DFT results

r2SCAN+rVV10 predicts that Ta₄NiIr₇ intermetallic (C2/m, monoclinic) has a formation enthalpy of -0.65 eV atom⁻¹.
DFT-HSE06 predicts that SrCaPd2Ga2 (P-3m1) has a formation enthalpy of -0.73 eV atom⁻¹.
DFT-r2SCAN predicts that gamma-Si₃N₄ (Fd3̄m, cubic) (under biaxial strain of +3% in the (111) plane) has a cell volume per atom of 8.7 A^3/atom. In the lab, unstrained Si3N4 (P63/m) shows a volume of 10.40 Å³/atom (295 K, diffraction).
PET-MAD-S 1.6+D3(BJ) (machine-learned potential) predicts that AlAsSiSe (P3m1, trigonal) (uniaxial strain ε = -1% along [112̄0]) (remark: without LO-TO splitting) has a maximum zone-center phonon frequency (no LO-TO splitting) of 494 1/cm.
DFT-PBEsol predicts that K₃Ta₂SbO₉ (P3̄m1, trigonal) (remark: doubtful) has a harmonic mean of the directional hole effective masses of 1.355 m0.
r2SCAN+D3(BJ) gives SeICl (P1, triclinic) (remark: doubtful) a lattice constant b of 6.063 Å.
DFT-PBEsol gives SrPt₂GeAl (I4̄m2, tetragonal) a lowest optical-branch frequency at the BZ center (negative for an imaginary mode) of 90.12 1/cm, a phonon-limited basal-plane resistivity at 300 K of 13.24 micro-ohm cm, a phonon-limited electrical resistivity ρc at 300 K of 43.84 micro-ohm cm, an EPC constant λ of 0.467 and a conduction-electron mean free path at 300 K of 7.204 nm.
PET-OMat-S+D3(BJ) (machine-learned potential) gives layered LiNbO₂ a cell volume per atom of 9.5 A^3/atom. Experimentally, LiNbO2 (P63/mmc) has a volume of 9.66 Å³/atom (diffraction).